HSE06+D3(BJ) gives C9H5N [P-1] a computed smallest direct gap of 3.993 eV and a hole mass (harmonic mean over directions) of 3.355 m_e.
B1WC predicts that Mg2RuH6 [Fm-3m] has a computed smallest direct gap of 4.405 eV.
B1WC gives Ba3As2Sb [P-62m] ((10-10) biaxial strain, ε = -3.6%) a computed smallest direct gap of 1.298 eV.
TPSSh predicts that RbKAgP [P21/m] has a computed smallest direct gap of 1.817 eV.
HSE06+D3 predicts that PF3 (phosphorus trifluoride) [Ama2] (at p = 8 GPa) has a computed smallest direct gap of 7.412 eV and a hole mass (harmonic mean over directions) of 5.093 m_e.
HSE06+D3(BJ) predicts that PdGeSe4 [P2/m] (remark: doubtful) has a computed smallest direct gap of 0.672 eV.
HSE06+D3 predicts that SiSe2 [Ibam] (at 6 GPa) has a computed smallest direct gap of 2.610 eV and a median energy of the optical transitions of 6.931 eV.
B3LYP predicts that Ga6PAs2Sb3 [P1] has a computed smallest direct gap of 0.606 eV.
DFT (PBEsol) predicts that SrCaS2O8 [R-3] has a computed smallest direct gap of 6.083 eV.
r2SCANh gives MgAl2SnO6 [P-3m1] a computed smallest direct gap of 1.553 eV and a median energy of the optical transitions of 12.14 eV.
DD-r2SCANH predicts that BeCdZnSe3 [Imm2] (ε_[010] = -2.4%, uniaxial) has a computed smallest direct gap of 2.623 eV.
GW (G0W0 from PBEsol) gives Sn4Se3SC4N4F4 [Pm] (+1.5% biaxial (001) strain at constant perpendicular cell length) a computed smallest direct gap of 4.284 eV.
M06-SX gives C7H10NO5P [P-1] (at p = 2 GPa) a computed smallest direct gap of 4.894 eV and a hole mass (harmonic mean over directions) of 1.744 m_e.
DFT (r2SCAN) predicts that Pb3SnSSe3 [Cm] has a computed smallest direct gap of 0.370 eV.
DFT (r2SCAN) predicts that rock-salt YN [Fm-3m] (+1.5% uniaxial strain along [001]) has a computed smallest direct gap of 0.968 eV. Experimentally, unstrained YN (Fm-3m) has a smallest direct gap of 1.45 eV (powder, optical absorption edge).
hybrid DFT (HSE06) gives X2 phase yttrium orthosilicate ((001) biaxial strain, ε = +1%) a computed smallest direct gap of 6.444 eV. In the lab, unstrained Y2SiO5 (C2/c) shows an optical gap of 6.69 eV (8 K).